orthorhombic CHfNTi (No. 51) / DFT-PBEsol / electron-phonon resistivity at 300 K: 39.1 μΩ-cm
cubic CaInMgSc (No. 216) / DFT-r2SCAN / electron-phonon resistivity at 300 K: 25.8 μΩ-cm
orthorhombic AsB4N2P (No. 25) / PET-MAD-S 1.6 (machine-learned potential) (remark: without LO-TO splitting) / highest phonon wavenumber at q = 0 (without LO–TO splitting): 972 cm-1
monoclinic GaMgScSe2Te2 (No. 5) / DFT-r2SCAN (remark: without LO-TO splitting) / highest phonon wavenumber at q = 0 (without LO–TO splitting): 279 cm-1
trigonal C2Si2Ti3V (No. 156) / DFT-HSE06 / mean atomic volume: 12.2 Å^3/atom
wurtzite CdTe (P63mc) / rSCAN / mean atomic volume: 35.4 Å^3/atom; vs experimental value: CdTe (F-43m): volume = 34.01 Å³/atom (diffraction)
rhombohedral In6O12W (No. 148) / DFT-PBEsol / lowest optical phonon frequency at Γ (imaginary shown as negative): 87.82 cm-1 / ε_∞ (isotropic average): 5.461 / direction-averaged n(0): 2.337 / optical birefringence (extraordinary minus ordinary): -0.072
alpha-NaFeO2-type SrHfN2 (R-3m), +2% biaxial strain in the (0001) plane / SCAN / strain energy E_s: 13.14 meV atom⁻¹ / avg. in-plane stress (+ = tension): 7.501 GPa
monoclinic Br2Ca4STe (No. 10) / PET-OMat-S (machine-learned potential) / mean atomic volume: 28.1 Å^3/atom
SrCa2TeO6 (R-3) / DFT-HSE06 / ΔH_f: -2.36 eV per atom
orthorhombic Mo2NiRh (No. 65) / DFT-PBEsol / compression modulus: 279 GPa
HfZrGa (P63/mmc) / DFT-PBEsol (remark: without LO-TO splitting) / highest phonon wavenumber at q = 0 (without LO–TO splitting): 193 cm-1
hexagonal aluminum antimonide (No. 194), +2% (0001) biaxial strain / DFT-r2SCAN / average DOS within approximately ±0.2 eV of the Fermi level: 0.320 states/eV per atom / ⟨v_F⟩: 8.422 10⁵ m/s / avg. in-plane stress (+ = tension): 1.449 GPa
PbFe2I6 (C2/m) / optB88-vdW / ΔH_f: -0.69 eV per atom; vs experimental value: PbFe2I6 (phase not stated): formation enthalpy = -425.1 kJ/mol
tetragonal HfTe4 (No. 124) / DFT-r2SCAN / density: 7.095 g/cc / ⟨d_NN⟩: 2.922 Å / a-axis lattice constant: 6.634 Å / length of lattice vector c: 7.328 Å / avg. NN distance at the Hf site (8 neighbors): 2.982 Å
Co2Ni2GePb (P4mm) / MACE-MPA-0 (machine-learned potential) / ΔH_f: 0.18 eV per atom
Y2O3 (R-3c) / MACE-MPA-0 (machine-learned potential) / ΔH_f: -3.66 eV per atom; vs experimental value: Y2O3 (C): formation enthalpy = -1905.3 kJ/mol (298 K)
orthorhombic HgS3Zn2 (No. 24) / DFT-r2SCAN (remark: without LO-TO splitting) / highest phonon wavenumber at q = 0 (without LO–TO splitting): 336 cm-1
tetragonal Cu2NiTa (No. 123) / HISS / mean atomic volume: 12.9 Å^3/atom
hexagonal Cr3Ta4 (No. 191) / PET-OMat-S (machine-learned potential) / mean atomic volume: 15.5 Å^3/atom
orthorhombic Hg4STe3 (No. 25) / PET-MAD-S 1.6 (machine-learned potential) / G_Hill: 11.87 GPa / Young's modulus (Voigt–Reuss–Hill average): 32.49 GPa / isotropic Poisson ratio (VRH): 0.368 / longitudinal wave velocity of the polycrystalline aggregate: 2.726 km s⁻¹ / S-wave velocity of the polycrystalline material: 1.245 km s⁻¹ / elastic-constant Debye temperature T_D: 130.2 K
orthorhombic N2NbZr (No. 51) / SCAN / ΔH_f: -1.54 eV per atom
cubic TeW3 (No. 223) / DFT (LDA) / ΔH_f: 0.73 eV per atom
Ba2SrSc4O9 (R-3m) / DFT-PBEsol (remark: doubtful) / CBM effective mass: 0.65 m_0
tetragonal BaBiCdF (No. 129) / DFT-r2SCAN (remark: doubtful) / length of lattice vector c: 9.836 Å
C49 TiSi2 (Cmcm) / DFT-r2SCAN / a-axis lattice constant: 3.528 Å / b-axis lattice constant: 13.51 Å / length of lattice vector c: 3.564 Å / density: 4.066 g/cc / ⟨d_NN⟩: 2.489 Å / shortest Si nearest-neighbour distance: 2.380 Å; vs experimental value: density = 3.9 g/cm³ (C49); TiSi2 (Cmcm): a = 3.55, b = 13.49, c = 3.55 Å (film, X-ray diffraction, on the paper's own axes)
tetragonal BiBr2CaClPb2 (No. 123) / OFR2 / ΔH_f: -1.03 eV per atom
orthorhombic Al2CV6 (No. 71) / DFT-PBEsol / ΔH_f: -0.28 eV per atom
orthorhombic strontium peroxide (No. 71) / DD-r2SCANH / calculated energy band gap: 5.95 eV
monoclinic Al2Ti (No. 11) / DFT-r2SCAN / total EPC strength λ: 0.467 / electronic mean free path at T = 300 K: 4.888 nm
trigonal InK3Nb2O8 (No. 164) / r2SCAN+D3(BJ)-ATM (remark: doubtful) / optical birefringence (extraordinary minus ordinary): 0.040
tetragonal AlTi3Zn2 (No. 123) / DFT-PBEsol / mean atomic volume: 15.1 Å^3/atom